Simulation summary

With GW (G₀W₀@PBEsol), we obtain for hexagonal GaP (-2% biaxial strain in the (10-10) plane) a calculated lowest direct band-gap energy E_dir of 1.918 eV. In experiments on GaP (P63mc), the band gap is 2.19 eV (nanostructure, film, 10 K, photoluminescence excitation). Calculations on Sn7Si3 [R3m] with SevenNet-l3i5 (machine-learned potential) yield an E_f of 0.11 eV atom⁻¹. Calculations on beta-GaSe [P6_3/mmc, hexagonal] (at 1 GPa) with PBE+D3(BJ) (remark: doubtful) yield a me* of 0.10 m_e. Experiment gives GaSe (hexagonal, P63/mmc) at ambient pressure an electron mass of 1.6 m_e (along c). Calculations on AgGaSSe [C2, monoclinic] (C2 order) with GGA-PBE yield an E_f of -0.48 eV atom⁻¹. Calculations on a 2D sheet of BiTeCl with PET-MAD-S 1.6 (machine-learned potential) yield an E_f of -0.52 eV atom⁻¹. Calculations on Ta2Nb4C3 [P-3m1, trigonal] (-1.5% uniaxial strain along [1-100]) with GGA-PBEsol (remark: doubtful) yield a density of states within about 0.2 eV of the Fermi energy of 0.340 states/eV per atom. Calculations on K3As [Fm-3m, cubic] with LDA (remark: without LO-TO splitting) yield a maximum zone-center phonon frequency (no LO-TO splitting) of 133 cm^-1. Calculations on ZrSnS2Se2 [C2, monoclinic] (-3% uniaxial strain along [010]) with PET-OMat-S (machine-learned potential) yield an E_strain of 0.809 meV per atom and a stress along the uniaxial loading direction (positive for tension) of -0.207 GPa. Calculations on Ba3O2Se [I4/mmm] with GGA-PBEsol yield a calculated lowest direct band-gap energy E_dir of 1.690 eV. With LDA, we obtain for BaZn2As2 [Pnma] (+3% uniaxial strain along [100]) an E_strain of 3.190 meV per atom and a stress along the uniaxial loading direction (positive for tension) of 1.866 GPa. With GGA-PBE, we obtain for MnCdO2 [P4/mmm] (remark: not the ground state) a net magnetization of 1.24 μB/atom. With SCAN, we obtain for Ta2ZnSi [Pmmm, orthorhombic] (remark: doubtful) an average band velocity magnitude at EF of 6.240 10⁵ m/s.